DFT results

Q: What does PBE give for HfPtS2Te2 in Pm, monoclinic (+1% equibiaxial strain in (001)) (remark: doubtful)?
A: The density of electronic states g(E) within roughly 0.2 eV on either side of the Fermi level is 0.121 states/eV per atom.

Q: What does LDA give for Sn2SSe in Pmn21, orthorhombic (-1% equibiaxial strain in (010))?
A: The calculated VBM–CBM gap is 0.42 eV.

Q: What does PW91 give for hexagonal lanthanum oxysulfide?
A: The calculated VBM–CBM gap is 3.09 eV.

Task: estimate the PBEsol result for AlInGa2O6 in P-3m1, trigonal.
Answer: cell volume per atom 10.7 Å^3/atom

Q: What does HSE06@PBE give for PbHgS2 in P3m1, trigonal (constrained to the PbCdS2 lattice)?
A: The calculated VBM–CBM gap is 1.39 eV.

Q: What does optB88-vdW give for Ti2TaRu3 in Cmmm, orthorhombic ([001], [100] shear strain component = +0.75%)?
A: The calculated VBM–CBM gap is 0.00 eV.

Task: estimate the PBEsol result for In6P3As2Sb in P3m1, trigonal.
Answer: cell volume per atom 27.8 Å^3/atom

Q: What does r²SCAN give for hafnium oxide in P42/nmc, tetragonal (remark: doubtful: it includes the strain energy of another functional's geometry)?
A: The relative total energy (P21/c phase taken as zero) is 47.38 meV per atom.

Q: What does PW91 give for MgZnIn4O8 in F-43m, cubic?
A: The cell volume per atom is 13.4 Å^3/atom.

Q: What does PBE give for Al2PAs in P-4m2 (+1.8% shear strain between [100] and [001])?
A: The average nearest-neighbour interatomic distance is 2.412 Å, the shortest bond length from P to its first coordination sphere is 2.395 Å and the distance from P to its farthest first-shell neighbor is 2.412 Å.

Q: What does PBEsol give for ReGa3 in P42/mnm, tetragonal?
A: The calculated VBM–CBM gap is 0.00 eV.

Q: What does PBEsol give for Co2NiGaN in P4/mmm, tetragonal?
A: The E_form is -0.25 eV per atom.

Q: What does PBE+D3(BJ) give for WMoSSe3 in P3m1, trigonal (+1% uniaxial strain parallel to [11-20])?
A: The hole effective mass (harmonic mean over directions) is 0.808 m_0, the elastic strain energy is 1.116 meV per atom and the applied uniaxial stress (σ > 0 for tension) is 1.901 GPa.

Q: What does MACE-MPA-0 (machine-learned potential) give for HgMg3S2Se2 in P3m1, trigonal (-1% equibiaxial strain in (11-20))?
A: The cell volume per atom is 25.9 Å^3/atom.

Task: estimate the SevenNet-0+D3(BJ) (machine-learned potential) result for MgZn2O3 in P3m1, trigonal (P3m1-type order, 33% pairs of dissimilar atoms).
Answer: total energy with respect to the P63mc-ordered phase 0.070 meV per atom

Q: What does TPSS give for Ba2LaSbO6 in C2/m, monoclinic (remark: doubtful: it includes the strain energy of another functional's geometry)?
A: The relative total energy (R-3 phase taken as zero) is -0.03 meV per atom.

Task: estimate the HSE06@PBE result for GaAl2Sb3 in Imm2, orthorhombic.
Answer: calculated lowest direct band-gap energy E_dir 1.595 eV

Q: What does vdW-DF give for lead zirconate in Amm2, orthorhombic?
A: The calculated VBM–CBM gap is 2.84 eV.

Task: estimate the LDA result for HgPbSe2 in P3m1, trigonal.
Answer: cell volume per atom 32.3 Å^3/atom

Task: estimate the r²SCAN result for Pt2Pd2GeSi3 in Pm.
Answer: cell length a 5.632 Å, b lattice parameter 3.580 Å, unit-cell edge length c 6.075 Å, crystallographic density Dx 10.30 g/cc, average nearest-neighbour interatomic distance 2.438 Å and interaxial angle β in the conventional cell 90.09 deg

Q: What does PBEsol give for Fe2RuNi in P2/m, monoclinic?
A: The calculated VBM–CBM gap is 0.00 eV.

Q: What does r²SCAN give for Ti7C2N5 in C2/m (C2/m order with 43% unlike pairs)?
A: The density of electronic states g(E) within roughly 0.4 eV on either side of the Fermi level is 0.331 states/eV per atom.

Q: What does vdW-DF-cx give for ZrTiN2 in C2/m, monoclinic (-4.5% uniaxial strain parallel to [001])?
A: The density of electronic states g(E) within roughly 0.4 eV on either side of the Fermi level is 0.379 states/eV per atom.

Q: What does PBEsol give for α-vanadium pentoxide in Pmmn, orthorhombic (+0.5% equibiaxial strain in (100))?
A: The cell volume per atom is 12.7 Å^3/atom.
When unstrained V2O5 (Pmmn) is measured, the volume is 12.80 Å³/atom (292 K, diffraction).